## Y6Cu6In2Ge in C2/m
DFT (r2SCAN) results
mass density: 6.484 g/cm3
average nearest-neighbor distance ⟨d_NN⟩: 2.692 Å
lattice parameter a: 8.389 Å
length of lattice vector b: 13.68 Å
c-axis length: 5.529 Å
β (conventional cell): 100.7 deg

## MnCo4Ru in Amm2
DFT (PBEsol) results
remark: doubtful
mass density: 10.25 g/cm3
average nearest-neighbor distance ⟨d_NN⟩: 2.419 Å
lattice parameter a: 3.943 Å
length of lattice vector b: 2.491 Å
c-axis length: 12.92 Å
average distance from Ru to its 12 nearest neighbors: 2.486 Å

## monoclinic Al4 Ga3 In1 Sb8 in C2
hybrid DFT (HSE06) results
mass density: 4.886 g/cm3
average nearest-neighbor distance ⟨d_NN⟩: 2.674 Å
lattice parameter a: 12.40 Å
length of lattice vector b: 12.41 Å
c-axis length: 8.772 Å
β (conventional cell): 134.9 deg

## M'-lutetium tantalate in P2/c
DFT (r2SCAN) results
mass density: 9.718 g/cm3
average nearest-neighbor distance ⟨d_NN⟩: 1.972 Å
lattice parameter a: 5.068 Å
length of lattice vector b: 5.423 Å
c-axis length: 5.252 Å
β (conventional cell): 96.15 deg
lab value: a = 5.237, b = 5.424, c = 5.058 Å (M'-type fergusonite, P2/a, ceramic, P2/a setting, powder XRD, on the paper's own axes); LuTaO4 (phase not stated): density 9.75 g/cm³

## monoclinic Fe3 Ni2 Pd1 Pt3 in Cm
DFT (r2SCAN) results
mass density: 13.49 g/cm3
average nearest-neighbor distance ⟨d_NN⟩: 2.582 Å
lattice parameter a: 8.283 Å
length of lattice vector b: 3.830 Å
c-axis length: 7.926 Å
β (conventional cell): 107.1 deg

## rhombohedral O8 P1 Sr3 V1 in R3m
DFT (r2SCAN) results
mass density: 4.477 g/cm3
average nearest-neighbor distance ⟨d_NN⟩: 1.823 Å
lattice parameter a: 5.507 Å
c-axis length: 20.03 Å
average distance from V to its 4 nearest neighbors: 1.704 Å
average distance from P to its 4 nearest neighbors: 1.549 Å

## tetragonal Ga4 Nb1 Ti1 V4 in P4/m
DFT (r2SCAN) results
mass density: 7.003 g/cm3
average nearest-neighbor distance ⟨d_NN⟩: 2.504 Å
lattice parameter a: 6.751 Å
c-axis length: 3.244 Å
average distance from Nb to its 14 nearest neighbors: 2.912 Å
average distance from Ti to its 14 nearest neighbors: 2.936 Å

## Lu8O8H5F3 in R3m
hybrid DFT (HSE06) results
mass density: 9.050 g/cm3
average nearest-neighbor distance ⟨d_NN⟩: 2.237 Å
lattice parameter a: 7.413 Å
c-axis length: 18.39 Å
average distance from F to its 10 nearest neighbors: 2.499 Å
average distance from H to its 10 nearest neighbors: 2.481 Å

## monoclinic La1 Lu1 O8 W2 in C2
DFT (r2SCAN) results
mass density: 8.842 g/cm3
average nearest-neighbor distance ⟨d_NN⟩: 1.978 Å
lattice parameter a: 6.818 Å
length of lattice vector b: 11.25 Å
c-axis length: 5.055 Å
β (conventional cell): 128.4 deg

## rhombohedral O9 Pb3 Sc4 in R-3m
hybrid DFT (HSE06) results
mass density: 7.019 g/cm3
average nearest-neighbor distance ⟨d_NN⟩: 2.157 Å
lattice parameter a: 5.736 Å
c-axis length: 23.55 Å
average distance from Pb to its 9 nearest neighbors: 2.848 Å

## Ni8PdAuSn2 in P-1
DFT (r2SCAN) results
mass density: 10.85 g/cm3
average nearest-neighbor distance ⟨d_NN⟩: 2.563 Å
lattice parameter a: 4.512 Å
length of lattice vector b: 5.985 Å
c-axis length: 6.517 Å
average distance from Au to its 12 nearest neighbors: 2.642 Å

## monoclinic Al2 Ga1 In2 P3 Sb2 in C2
hybrid DFT (HSE06) results
mass density: 4.455 g/cm3
average nearest-neighbor distance ⟨d_NN⟩: 2.508 Å
lattice parameter a: 5.912 Å
length of lattice vector b: 29.43 Å
c-axis length: 5.911 Å
β (conventional cell): 90.03 deg

## monoclinic Cu1 Rh2 Ti2 Zn1 in C2/m
DFT (r2SCAN) results
mass density: 8.168 g/cm3
average nearest-neighbor distance ⟨d_NN⟩: 2.555 Å
lattice parameter a: 8.446 Å
length of lattice vector b: 4.183 Å
c-axis length: 4.955 Å
β (conventional cell): 90.82 deg

## orthorhombic Au1 Cu2 Ni2 Zr1 in Imm2
DFT (r2SCAN) results
mass density: 11.00 g/cm3
average nearest-neighbor distance ⟨d_NN⟩: 2.540 Å
lattice parameter a: 4.847 Å
length of lattice vector b: 4.878 Å
c-axis length: 6.803 Å
average distance from Cu to its 6 nearest neighbors: 2.420 Å

## orthorhombic Mo2 Ta2 W5 in Immm
DFT (r2SCAN) results
mass density: 16.68 g/cm3
average nearest-neighbor distance ⟨d_NN⟩: 2.741 Å
lattice parameter a: 3.189 Å
length of lattice vector b: 9.582 Å
c-axis length: 9.597 Å
average distance from Mo to its 8 nearest neighbors: 2.754 Å

## monoclinic Ag1 Pd1 Si2 Zn1 in C2
DFT (r2SCAN) results
mass density: 6.621 g/cm3
average nearest-neighbor distance ⟨d_NN⟩: 2.459 Å
average distance from Pd to its 9 nearest neighbors: 2.628 Å
average distance from Ag to its 9 nearest neighbors: 2.691 Å

## monoclinic C4 Nb3 Y2 in C2/m
DFT (r2SCAN) results
mass density: 6.569 g/cm3
average nearest-neighbor distance ⟨d_NN⟩: 2.208 Å
lattice parameter a: 10.77 Å
length of lattice vector b: 3.237 Å
c-axis length: 8.247 Å
β (conventional cell): 117.4 deg

## Ni3AuIn8 in Ibam
DFT (r2SCAN) results
mass density: 9.276 g/cm3
average nearest-neighbor distance ⟨d_NN⟩: 2.701 Å
lattice parameter a: 9.312 Å
length of lattice vector b: 10.72 Å
c-axis length: 9.262 Å
average distance from Ni to its 10 nearest neighbors: 2.748 Å

## orthorhombic Al2 Co10 Mo2 Nb1 Ta1 in Imm2
DFT (r2SCAN) results
mass density: 9.642 g/cm3
average nearest-neighbor distance ⟨d_NN⟩: 2.455 Å
lattice parameter a: 5.282 Å
length of lattice vector b: 8.271 Å
c-axis length: 8.744 Å
average distance from Ta to its 12 nearest neighbors: 2.584 Å

## monoclinic Ag2 Na1 S6 Tl3 in C2/m
DFT (PBEsol) results
mass density: 7.052 g/cm3
average nearest-neighbor distance ⟨d_NN⟩: 2.639 Å
lattice parameter a: 6.744 Å
length of lattice vector b: 11.53 Å
c-axis length: 6.688 Å
β (conventional cell): 109.0 deg

## orthorhombic Br2 Cl2 Cs2 I2 Ta1 in Fmmm
DFT (r2SCAN) results
mass density: 4.564 g/cm3
average nearest-neighbor distance ⟨d_NN⟩: 2.850 Å
lattice parameter a: 10.84 Å
length of lattice vector b: 10.90 Å
c-axis length: 11.47 Å
average distance between each Cl atom and its closest neighbour: 2.377 Å

## monoclinic Fe2 Ni7 Pt2 in C2/m
DFT (r2SCAN) results
mass density: 11.70 g/cm3
average nearest-neighbor distance ⟨d_NN⟩: 2.469 Å
lattice parameter a: 8.091 Å
length of lattice vector b: 3.623 Å
c-axis length: 9.154 Å
β (conventional cell): 105.0 deg

## orthorhombic Cs2 Pd1 Se1 Te1 in Pmc2_1
hybrid DFT (HSE06) results
mass density: 5.376 g/cm3
average nearest-neighbor distance ⟨d_NN⟩: 2.906 Å
lattice parameter a: 3.960 Å
length of lattice vector b: 6.938 Å
c-axis length: 13.02 Å
average distance from Te to its 2 nearest neighbors: 2.633 Å

## tetragonal As6 Ca4 Cu8 Ge1 Si1 in I-42m
DFT (r2SCAN) results
mass density: 5.866 g/cm3
average nearest-neighbor distance ⟨d_NN⟩: 2.558 Å
lattice parameter a: 5.776 Å
c-axis length: 20.69 Å
average distance from Ge to its 4 nearest neighbors: 2.521 Å
average distance from Si to its 4 nearest neighbors: 2.415 Å

## triclinic Cl8 K1 Na2 Pb2 in P-1
DFT (r2SCAN) results
mass density: 3.294 g/cm3
average nearest-neighbor distance ⟨d_NN⟩: 2.782 Å
lattice parameter a: 7.888 Å
length of lattice vector b: 7.927 Å
c-axis length: 7.991 Å
average distance from K to its 6 nearest neighbors: 3.047 Å

## monoclinic Al3 Ga1 S2 Se1 Te1 in Cm
r2SCAN+D3(BJ) results
mass density: 3.553 g/cm3
average nearest-neighbor distance ⟨d_NN⟩: 2.407 Å
lattice parameter a: 16.45 Å
length of lattice vector b: 3.741 Å
c-axis length: 6.454 Å
β (conventional cell): 97.34 deg

## monoclinic Bi1 Pt16 Sb1 in C2/m
DFT (PBEsol) results
mass density: 20.21 g/cm3
average nearest-neighbor distance ⟨d_NN⟩: 2.776 Å
lattice parameter a: 9.313 Å
length of lattice vector b: 8.444 Å
c-axis length: 7.972 Å
β (conventional cell): 115.2 deg

## monoclinic Pd1 S4 Ta2 Te2 in C2/m
r2SCAN+D3(BJ) results
mass density: 7.187 g/cm3
average nearest-neighbor distance ⟨d_NN⟩: 2.465 Å
lattice parameter a: 12.90 Å
length of lattice vector b: 3.326 Å
c-axis length: 10.07 Å
β (conventional cell): 114.4 deg

## GaFeN2 in P-4m2
DFT (r2SCAN) results
mass density: 6.018 g/cm3
average nearest-neighbor distance ⟨d_NN⟩: 1.882 Å
average distance from Ga to its 4 nearest neighbors: 1.947 Å
average distance from Fe to its 4 nearest neighbors: 1.861 Å

## cubic ordered GeTe0.25Se0.75 in Pm-3m
r2SCAN+rVV10 results
mass density: 5.928 g/cm3
average nearest-neighbor distance ⟨d_NN⟩: 2.841 Å
lattice parameter a: 5.682 Å
average distance from Te to its 6 nearest neighbors: 2.841 Å
average distance from Se to its 6 nearest neighbors: 2.841 Å

## triclinic Cd2 Hg2 S5 Te1 Zn2 in P1
hybrid DFT (HSE06) results
mass density: 5.760 g/cm3
average nearest-neighbor distance ⟨d_NN⟩: 2.464 Å
lattice parameter a: 6.769 Å
length of lattice vector b: 7.123 Å
c-axis length: 7.190 Å
average distance from Zn to its 4 nearest neighbors: 2.439 Å

## monoclinic Al1 Co2 Ru2 Ti3 in C2/m
DFT (r2SCAN) results
mass density: 7.528 g/cm3
average nearest-neighbor distance ⟨d_NN⟩: 2.575 Å
average distance from Ru to its 8 nearest neighbors: 2.600 Å
average distance from Co to its 8 nearest neighbors: 2.600 Å